Cs2AgRhCl6 (P-3m1) (+1% biaxial strain in the (10-10) plane) was studied in GGA-PBEsol, where its frequency of the lowest Γ-point optical mode (negative values denote imaginary frequencies) equals 41.60 cm-1, its mean electronic dielectric constant ε_∞ equals 3.359 and its orientationally averaged refractive index in the long-wavelength limit equals 1.833.
intermetallic TiCoIrAl (Pmmm) was studied in OFR2, where its ΔH_f equals -0.8 eV per atom.
Within MACE-MPA-0 (machine-learned potential), NaZn2GaO4 (sodium zinc gallium oxide) (I-42m) is found to have a B_0 of 102 GPa.
Zn3S2Te (I-4m2) (+1.2% biaxial strain in the (001) plane) was studied in GLLB-SC, where its calculated minimum direct energy gap equals 2.076 eV.
Within HSE06 hybrid DFT, intermetallic AgAl3 (P2/c) (remark: doubtful: the k-mesh, or the interpolation on it, may be too coarse) is found to have a mean density of states in a window of roughly ±0.2 eV centred on E_F of 0.345 states/eV per atom.
Within HSE12s, intermetallic CoNiZnSn (F-43m) is found to have a mean density of states in a window of roughly ±0.2 eV centred on E_F of 0.212 states/eV per atom, an electron spin polarization in an energy window around E_F of -5.61 % and a largest single-site spin moment (m_max) of 1.935 μ_B.
Within r²SCAN+rVV10, Cs2TiBr5I (I4mm) (+1% biaxial strain in the (110) plane) is found to have a V/N of 35 Å3/atom.
Within HSE06 hybrid DFT, intermetallic Ti2W3 (R-3m) (remark: without LO-TO splitting) is found to have a top zone-centre optical mode of 279 cm-1.
Within GAM, ZrNi2Si2 (I4/mmm) (-0.75% biaxial strain in the (110) plane) is found to have a calculated band gap of 0.0 eV.
Within r²SCAN+rVV10, ordered WS0.5Se1.5 (P-3m1) is found to have a mean density of states in a window of roughly ±0.4 eV centred on E_F of 0.438 states/eV per atom.
intermetallic HfTiHg (P4/nmm) was studied in HSE06 hybrid DFT, where its frequency of the lowest Γ-point optical mode (negative values denote imaginary frequencies) equals 63.86 cm-1.
Experiment gives Ba2ZrTiO6 (alloy, Pm-3m) a band gap of 3.3 eV (diffuse reflectance). Within WC, Ba2ZrTiO6 (barium zirconium titanium oxide) (Fm-3m) is found to have a calculated band gap of 2.3 eV.
Within PBEsol+SOC, MnSi4 (manganese silicide) (Im-3m) is found to have a mean density of states in a window of roughly ±0.2 eV centred on E_F of 0.707 states/eV per atom, a largest single-site spin moment (m_max) of 0.878 μ_B and a maximum absolute m_orb over all atomic sites of 0.012 μ_B.
Within optPBE-vdW, KCdSbCl6 (P312) (-3% biaxial strain in the (0001) plane) is found to have a frequency of the lowest Γ-point optical mode (negative values denote imaginary frequencies) of 30.81 cm-1.
intermetallic Ba2CaAl (P4mm) (on the lattice of Sr2CaAl) was studied in vdW-DF-C09, where its mean density of states in a window of roughly ±0.2 eV centred on E_F equals 1.119 states/eV per atom and its mean carrier speed at the Fermi energy equals 2.877 10⁵ m/s.
intermetallic HfZr2Co6Sn3 (Immm) was studied in PET-OMat-S (machine-learned potential), where its V/N equals 15 Å3/atom.